Calculated properties

| formula | space group | system | method | result | experiment |
|---|---|---|---|---|---|
| Al$_{4}$NiPt$_{2}$Ru | Cmmm | +1% biaxial strain in the (010) plane | DFT-r2SCAN | average volume per atom 13 A^3/atom | - |
| Ca2Pd6B | Fm-3m | - | PET-MAD-S 1.6 (machine-learned potential) | polycrystalline longitudinal sound velocity 4.493 km/s; polycrystalline transverse sound velocity 2.252 km/s; θ$_{D}$ from the mean sound velocity 297.9 K | - |
| AlGa$_{2}$PSe$_{3}$ | Cm | - | DFT-PBEsol | hole effective mass (harmonic mean over directions) 0.772 m0 | - |
| IrPdSi | P4/nmm | - | r²SCAN-L | density of states N(E) averaged over approximately E$_{F}$ ± 0.2 eV 0.696 states/eV per atom | - |
| UGe3 | Pm-3m | - | DFT-r2SCAN | average volume per atom 18 A^3/atom | volume = 18.60 Å³/atom (diffraction) |
| GaIn$_{4}$N$_{4}$Sb | R3m | - | rev-vdW-DF2 | average volume per atom 18 A^3/atom | - |
| Ti3B2O | C2/m | - | DFT-HSE06 | density of states N(E) averaged over approximately E$_{F}$ ± 0.4 eV 0.186 states/eV per atom | - |
| C$_{26}$H$_{18}$N$_{4}$Ni | Cmc2$_{1}$ | - | DD-RSH-CAM | calculated band gap E$_{g}$ 3.0 eV | - |
| PtS$_{4}$Ta | P2/m | - | optB88-vdW | density of states N(E) averaged over approximately E$_{F}$ ± 0.2 eV 0.558 states/eV per atom | - |
| Cd$_{2}$Mg$_{3}$Te$_{6}$Zn | P$\bar{4}$m2 | - | DFT-PBEsol | average volume per atom 33 A^3/atom | - |
| Au$_{4}$CoRu$_{4}$ | I4/mmm | -2.4% biaxial strain in the (100) plane | DFT-r2SCAN | density of states N(E) averaged over approximately E$_{F}$ ± 0.2 eV 0.789 states/eV per atom; spin polarization near E$_{F}$ -18.26 %; largest atomic spin magnetic moment 2.187 μB | - |
| Pt$_{4}$Ti$_{3}$ | I4/mmm | - | DFT-PBEsol | density of states N(E) averaged over approximately E$_{F}$ ± 0.2 eV 0.781 states/eV per atom; G$_{H}$ 62.35 GPa; Hill-averaged Young's modulus 169.1 GPa; C11 226.1 GPa; C12 195.8 GPa; C13 151.3 GPa | - |
| CoCuAl2 | I4/mmm | - | DFT-PBEsol | density of states N(E) averaged over approximately E$_{F}$ ± 0.2 eV 0.478 states/eV per atom | - |
| CdCsMg$_{3}$Sb$_{3}$ | Pmm2 | - | SCAN0 | calculated E$_{g}$^dir 1.974 eV | - |
| CdO$_{8}$SrW$_{2}$ | I$\bar{4}$ | - | DFT-HSE06 | m$_{e}$* 0.90 m0 | - |
| HfSbTe$_{4}$ | C2/m | - | vdW-DF | density of states N(E) averaged over approximately E$_{F}$ ± 0.2 eV 0.478 states/eV per atom | - |
| Mo$_{3}$S$_{2}$Se$_{4}$ | Cm | +2.25% biaxial strain in the (001) plane | r²SCAN+D3(BJ) | average volume per atom 20 A^3/atom | - |
| InTe$_{4}$Ti$_{2}$ | P2/m | on the lattice of Zr2InTe4 | DFT-HSE06 | calculated band gap E$_{g}$ 0.0 eV | - |
| AsSiTe$_{2}$Ti$_{2}$ | P$\bar{4}$m2 | - | DFT (LDA) | lowest optical-branch frequency at the BZ center (negative for an imaginary mode) 72.90 cm⁻¹ | - |
| C$_{2}$Sc$_{3}$ | P$\bar{3}$m1 | - | r²SCAN+SOC | density of states N(E) averaged over approximately E$_{F}$ ± 0.2 eV 0.326 states/eV per atom | - |
| InSb | C2/m | - | PBEsol+D3 | E$_{form}$ 0.1 eV/atom | InSb (zincblende, F-43m): formation enthalpy = -30.5 kJ/mol (300 K) |
| S$_{4}$ScTa | P2/m | +1.6% biaxial strain in the (100) plane | HSE06+D3 | longest center-to-vertex distance in the Ta coordination polyhedron 2.475 Å; lattice strain perpendicular to the (100) planes -0.572 % | - |
| AlCo$_{3}$Nb$_{2}$ | P4/mmm | - | OFR2 | density of states N(E) averaged over approximately E$_{F}$ ± 0.2 eV 0.863 states/eV per atom | - |
| Sb$_{4}$Zr$_{5}$ | P6$_{3}$/mcm | -2% biaxial strain in the (11-20) plane | DFT-r2SCAN | density of states N(E) averaged over approximately E$_{F}$ ± 0.4 eV 0.551 states/eV per atom; ⟨σ$_{∥}$⟩ (tension positive) -4.116 GPa | - |